Computed values

Li3Sr2CrN4 (C2/c, no. 15)
functional: DFT-r2SCAN
magnetic moment per atom: 0.00 μB per atom

Cu2V2O7 (Fdd2), element: Cu
functional: PBEsol+U+V (U and V by linear response)
largest magnetic moment on any atom calculated with PBEsol+U+V: 0.74 μ_B

K2CoPdF6 (Fm-3m, no. 225)
functional: r²SCAN+U
atomic volume: 14.5 Å3/atom

ErB3O6 (P21)
functional: DFT-PBE
shear modulus G: 63 GPa
E-modulus: 159 GPa

KSiBO4 (Cm, no. 8)
functional: DFT-HSE06
atomic volume: 11.9 Å3/atom

Ca3AsHCl2 (P4/mmm)
functional: DD-RSH-CAM with spin-orbit coupling
offset of the lowest direct gap above the band gap calculated with DD-RSH-CAM: 0.00 eV

Cs3Au3P2 (R-3m, no. 166)
functional: r²SCAN+rVV10
atomic volume: 31.2 Å3/atom

LaF3 (Pmmn)
functional: DFT-HSE06
calculated VBM–CBM gap: 8.81 eV
experimental value: LaF3 (P-3c1): band gap = 11.2 eV (at an unstated temperature)